{"formula": "Ga3As2P", "sg": "#119", "xc": "r2SCAN", "single-crystal elastic constant C33 [GPa]": 125.0, "single-crystal elastic constant C44 [GPa]": 63.97, "Poisson's ratio (Hill)": 0.230, "theoretical Vickers hardness (Hv, empirical model) [GPa]": 7.684, "polycrystalline longitudinal elastic wave velocity vl [km/s]": 5.424, "vt (polycrystal) [km/s]": 3.212}
{"formula": "Li7BiO6", "sg": "#146", "case": "at the lattice parameters of Li7NbO6", "xc": "PBEsol", "single-crystal elastic constant C33 [GPa]": 182.8, "single-crystal elastic constant C44 [GPa]": 70.84, "Poisson's ratio (Hill)": 0.288, "polycrystalline longitudinal elastic wave velocity vl [km/s]": 6.383, "vt (polycrystal) [km/s]": 3.481, "θD^el [K]": 553.0}
{"formula": "Cd3Tl", "sg": "R-3m", "xc": "PBE", "single-crystal elastic constant C33 [GPa]": 40.99, "single-crystal elastic constant C44 [GPa]": 5.97, "Poisson's ratio (Hill)": 0.438, "polycrystalline longitudinal elastic wave velocity vl [km/s]": 2.025, "vt (polycrystal) [km/s]": 0.674, "θD^el [K]": 77.54}
{"formula": "ScN", "sg": "P63mc", "case": "on the lattice of InN", "experimental value": "unstrained ScN (Fm-3m): Debye temperature 721 K", "xc": "r2SCAN", "single-crystal elastic constant C33 [GPa]": 135.4, "single-crystal elastic constant C44 [GPa]": 61.94, "Poisson's ratio (Hill)": 0.278, "polycrystalline longitudinal elastic wave velocity vl [km/s]": 7.555, "vt (polycrystal) [km/s]": 4.192, "θD^el [K]": 556.5}
{"formula": "GaAlSb2", "sg": "#115", "xc": "AM05", "single-crystal elastic constant C33 [GPa]": 81.82, "single-crystal elastic constant C44 [GPa]": 39.46}
{"formula": "Cu2InScO4", "sg": "#164", "xc": "PBEsol", "single-crystal elastic constant C33 [GPa]": 366.1, "single-crystal elastic constant C44 [GPa]": 18.52}
{"formula": "Sr2PH", "sg": "#123", "xc": "PBE", "single-crystal elastic constant C33 [GPa]": 90.37, "single-crystal elastic constant C44 [GPa]": 14.11, "Poisson's ratio (Hill)": 0.224, "polycrystalline longitudinal elastic wave velocity vl [km/s]": 4.653, "vt (polycrystal) [km/s]": 2.776, "θD^el [K]": 312.0}
{"formula": "InGa3N4", "sg": "#156", "xc": "PBEsol", "single-crystal elastic constant C33 [GPa]": 348.4, "single-crystal elastic constant C44 [GPa]": 70.70, "Poisson's ratio (Hill)": 0.283, "theoretical Vickers hardness (Hv, empirical model) [GPa]": 12.99, "polycrystalline longitudinal elastic wave velocity vl [km/s]": 6.674, "vt (polycrystal) [km/s]": 3.671}
{"formula": "GaAlP2", "sg": "#115", "xc": "PBEsol", "single-crystal elastic constant C33 [GPa]": 131.2, "single-crystal elastic constant C44 [GPa]": 62.85}
{"formula": "MgBe2N2", "sg": "#164", "xc": "PBEsol+D3", "single-crystal elastic constant C33 [GPa]": 456.5, "single-crystal elastic constant C44 [GPa]": 194.7, "Poisson's ratio (Hill)": 0.140, "polycrystalline longitudinal elastic wave velocity vl [km/s]": 12.12, "vt (polycrystal) [km/s]": 7.841, "θD^el [K]": 1307}
{"formula": "wurtzite CdSe", "sg": "#186", "experimental value": "C33 83.6 GPa (single crystal, 298 K), C44 13.17 GPa (hexagonal), Poisson's ratio 0.38 (polycrystal, 295 K, from pulse-echo speeds of sound), longitudinal speed of sound 3.68 km/s (polycrystal, 295 K, ultrasonic pulse-echo), transverse speed of sound 1.54 km/s (single crystal, 300 K, piezoelectrically active shear mode), Debye temperature 180 K", "xc": "r2SCAN", "single-crystal elastic constant C33 [GPa]": 81.49, "single-crystal elastic constant C44 [GPa]": 12.85, "Poisson's ratio (Hill)": 0.368, "polycrystalline longitudinal elastic wave velocity vl [km/s]": 3.597, "vt (polycrystal) [km/s]": 1.643, "θD^el [K]": 179.8}
{"formula": "Cs2AgAsCl6", "sg": "#123", "xc": "PBEsol", "single-crystal elastic constant C33 [GPa]": 37.14, "single-crystal elastic constant C44 [GPa]": 10.92, "Poisson's ratio (Hill)": 0.285, "polycrystalline longitudinal elastic wave velocity vl [km/s]": 3.533, "vt (polycrystal) [km/s]": 1.938, "θD^el [K]": 213.1}
{"formula": "Na2ClF", "sg": "#123", "xc": "PBE", "single-crystal elastic constant C33 [GPa]": 63.02, "single-crystal elastic constant C44 [GPa]": 14.83, "Poisson's ratio (Hill)": 0.244, "polycrystalline longitudinal elastic wave velocity vl [km/s]": 4.910, "vt (polycrystal) [km/s]": 2.857, "θD^el [K]": 355.3}
{"formula": "wurtzite AlAs", "case": "at the lattice parameters of GaAs", "experimental value": "unstrained AlAs (F-43m): longitudinal speed of sound 5.7 km/s (approximate, derived from GaAs/AlAs superlattice line frequencies with elastic model, along growth axis, Raman folded acoustic phonons); unstrained AlAs (sphalerite, F-43m): Debye temperature 417 K", "xc": "PBEsol", "single-crystal elastic constant C33 [GPa]": 145.7, "single-crystal elastic constant C44 [GPa]": 30.76, "polycrystalline longitudinal elastic wave velocity vl [km/s]": 5.763, "vt (polycrystal) [km/s]": 3.210, "θD^el [K]": 374.1}
{"formula": "KAsO2", "sg": "R-3m", "xc": "PBEsol", "single-crystal elastic constant C33 [GPa]": 164.5, "single-crystal elastic constant C44 [GPa]": 46.52, "Poisson's ratio (Hill)": 0.276, "polycrystalline longitudinal elastic wave velocity vl [km/s]": 6.145, "vt (polycrystal) [km/s]": 3.418, "θD^el [K]": 469.4}
{"formula": "SnSiO4", "sg": "#113", "xc": "PBEsol", "single-crystal elastic constant C33 [GPa]": 550.9, "single-crystal elastic constant C44 [GPa]": 125.1, "Poisson's ratio (Hill)": 0.263, "polycrystalline longitudinal elastic wave velocity vl [km/s]": 8.237, "vt (polycrystal) [km/s]": 4.674, "θD^el [K]": 720.9}
{"formula": "PbZnS2", "sg": "R-3m", "xc": "LDA", "single-crystal elastic constant C33 [GPa]": 26.48, "single-crystal elastic constant C44 [GPa]": 8.23}
{"formula": "Na6SbBi", "sg": "#187", "xc": "LDA", "single-crystal elastic constant C33 [GPa]": 52.60, "single-crystal elastic constant C44 [GPa]": 8.75}
{"formula": "Rb2PdC2", "sg": "#164", "xc": "PBE", "single-crystal elastic constant C33 [GPa]": 217.3, "single-crystal elastic constant C44 [GPa]": 4.77, "Poisson's ratio (Hill)": 0.311}
{"formula": "Mg2ZrTiO6", "sg": "P4/mmm", "xc": "PBE", "single-crystal elastic constant C33 [GPa]": 318.6, "single-crystal elastic constant C44 [GPa]": 53.26}
{"formula": "SnSi7", "sg": "#115", "case": "at the lattice parameters of GeSi7", "xc": "r2SCAN", "single-crystal elastic constant C33 [GPa]": 173.3, "single-crystal elastic constant C44 [GPa]": 73.93, "Poisson's ratio (Hill)": 0.269, "polycrystalline longitudinal elastic wave velocity vl [km/s]": 7.799, "vt (polycrystal) [km/s]": 4.383, "θD^el [K]": 531.4}
{"formula": "Cd2SeS", "sg": "P-4m2", "xc": "PBEsol+D3(BJ)", "single-crystal elastic constant C33 [GPa]": 73.18, "single-crystal elastic constant C44 [GPa]": 22.86, "Poisson's ratio (Hill)": 0.385, "polycrystalline longitudinal elastic wave velocity vl [km/s]": 3.894, "vt (polycrystal) [km/s]": 1.683, "θD^el [K]": 192.3}
{"formula": "Al2PSb", "sg": "P-4m2", "xc": "PBE+D4", "single-crystal elastic constant C33 [GPa]": 101.3, "single-crystal elastic constant C44 [GPa]": 47.17, "Poisson's ratio (Hill)": 0.265, "theoretical Vickers hardness (Hv, empirical model) [GPa]": 5.690, "polycrystalline longitudinal elastic wave velocity vl [km/s]": 5.787, "vt (polycrystal) [km/s]": 3.273}
{"formula": "Ge9Si5", "sg": "#160", "xc": "GFN1-xTB (tight binding)", "single-crystal elastic constant C33 [GPa]": 134.3, "single-crystal elastic constant C44 [GPa]": 33.87, "Poisson's ratio (Hill)": 0.281, "theoretical Vickers hardness (Hv, empirical model) [GPa]": 5.692, "polycrystalline longitudinal elastic wave velocity vl [km/s]": 5.558, "vt (polycrystal) [km/s]": 3.066}